[LDA] Sr2TiMoO6 (I4/m) (remark: doubtful: it includes the strain energy of another functional's geometry): ΔHf = -3.16 eV per atom
[PET-OMat-S+D3(BJ) (machine-learned potential)] ScSb3Se2Te4 (R3m): ΔHf = -0.43 eV per atom
[r2SCAN+rVV10] FeNiGeSi (P21) (remark: doubtful: it includes the strain energy of another functional's geometry): ΔHf = -0.18 eV per atom
[MACE-MPA-0 (machine-learned potential)] GeC (P63/mmc): ΔHf = 1.41 eV per atom
[r2SCAN] Ta4V2C3N3 (P-62m) (remark: doubtful: it includes the strain energy of another functional's geometry): ΔHf = -0.78 eV per atom
[LDA] HfNbV2S8 (P2/m): ΔHf = -1.11 eV per atom
[PBEsol] TiTaAlC (P-3m1), ordered P-3m1 structure with 17% unlike-atom pairs: ΔHf = -0.69 eV per atom
[PBE] Li2PbWO6 (P4/m) (remark: doubtful: it includes the strain energy of another functional's geometry): ΔHf = -1.65 eV per atom
[vdW-DF-cx] BeZnO2 (I-42d) (remark: doubtful: it includes the strain energy of another functional's geometry): ΔHf = -2.30 eV per atom
[revPBE] W4Pt3 (I4mm) (remark: doubtful: it includes the strain energy of another functional's geometry): ΔHf = -0.08 eV per atom
[revTPSS] HfSiO4 (P2) (remark: doubtful: it includes the strain energy of another functional's geometry): ΔHf = -3.00 eV per atom; vs measured: HfSiO4 (I41/amd): formation enthalpy -2050 kJ/mol (powder, 298 K, drop solution calorimetry)
[PBE+U] Sr4Fe6SbO12 (Fmm2): ΔHf = -2.00 eV per atom
[MACE-MPA-0 (machine-learned potential)] GaTa (Cmmm): ΔHf = -0.13 eV per atom
[LDA] Zr3Pt (P63/mmc): ΔHf = -0.45 eV per atom
[AM05] Cs4TiSnCl12 (P4/mmm) (remark: doubtful: it includes the strain energy of another functional's geometry): ΔHf = -1.65 eV per atom
[PBEsol] ZrHf2SiO8 (Pm): ΔHf = -3.29 eV per atom